With GGA-PBEsol, we obtain for ZrPtAl (space group P6̄2m) (-3% uniaxial strain along [1-100], other dimensions held) (remark: doubtful: the average over energy may be far from the value at the Fermi level itself, and can even change the other way) an electronic density of states near the Fermi level (within about 0.2 eV) of 0.614 states/eV per atom.
With TM, we obtain for Ru₂FeAl (space group Fm3̄m) (+0.8% biaxial strain in the (110) plane) (remark: not the ground state) an electronic density of states near the Fermi level (within about 0.2 eV) of 0.665 states/eV per atom, an average Fermi velocity of 3.188 10⁵ m/s, a spin polarisation of the electronic states near the Fermi level of 72.63 % and a max. atomic spin moment ms of 2.692 μB.
Calculations on BaZrN₂ (space group R3̄m) (-1.6% biaxial strain in the (10-10) plane) with r²SCAN (remark: doubtful: the average over energy may be far from the value at the Fermi level itself, and can even change the other way) yield an electronic density of states near the Fermi level (within about 0.2 eV) of 0.082 states/eV per atom.
Calculations on PtSi₄ (space group Ccce) (at 5 GPa) with WC yield an electronic density of states near the Fermi level (within about 0.2 eV) of 0.114 states/eV per atom.
With EV93, we obtain for WCu₅ (space group Amm2) (-3% biaxial strain in the (100) plane) an electronic density of states near the Fermi level (within about 0.2 eV) of 0.523 states/eV per atom.
Calculations on W4Ni (space group I4/m) (-3% biaxial strain in the (001) plane, other dimensions held) with r²SCAN yield an electronic density of states near the Fermi level (within about 0.2 eV) of 0.707 states/eV per atom, an E_strain of 57.27 meV per atom and an average in-plane stress (σxx + σyy)/2 (tensile > 0) of -21.62 GPa.
Calculations on Y₂AlSi (space group Amm2) with HSE06 yield an electronic density of states near the Fermi level (within about 0.2 eV) of 0.501 states/eV per atom and an average Fermi velocity of 4.480 10⁵ m/s.
With r²SCAN, we obtain for NiAg₂Cu₂Al₅ (space group Cm) an electronic density of states near the Fermi level (within about 0.2 eV) of 0.231 states/eV per atom.
Calculations on 2H-tantalum disulfide (space group P6₃/mmc) with r2SCAN+D3(BJ) yield an electronic density of states near the Fermi level (within about 0.2 eV) of 0.757 states/eV per atom and a relative total energy (P6̄m2 phase taken as zero) of 2.79 meV per atom.
Calculations on Ba₂Pd₆GaAs (space group R3̄m) (-1.5% uniaxial strain along [0001], other dimensions held) with OFR2 (remark: doubtful: the average over energy may be far from the value at the Fermi level itself, and can even change the other way) yield an electronic density of states near the Fermi level (within about 0.2 eV) of 0.311 states/eV per atom.
With optB86b-vdW, we obtain for V₅Mo₃ (space group P4/mmm) (+2.4% uniaxial strain along [001], other dimensions held) an electronic density of states near the Fermi level (within about 0.2 eV) of 1.095 states/eV per atom.
Calculations on rhombohedral chromium(III) selenide (space group R3̄) (-3% biaxial strain in the (0001) plane, other dimensions held) with r²SCAN yield an electronic density of states near the Fermi level (within about 0.2 eV) of 0.077 states/eV per atom, a spin polarisation of the electronic states near the Fermi level of 95.00 % and a max. atomic spin moment ms of 3.126 μB. In experiments on unstrained Cr2Se3 (R-3), the ordered moment is 2.6 μB (for Cr, 6.5 K, quoted from the magnetic structure study of Adachi et al.).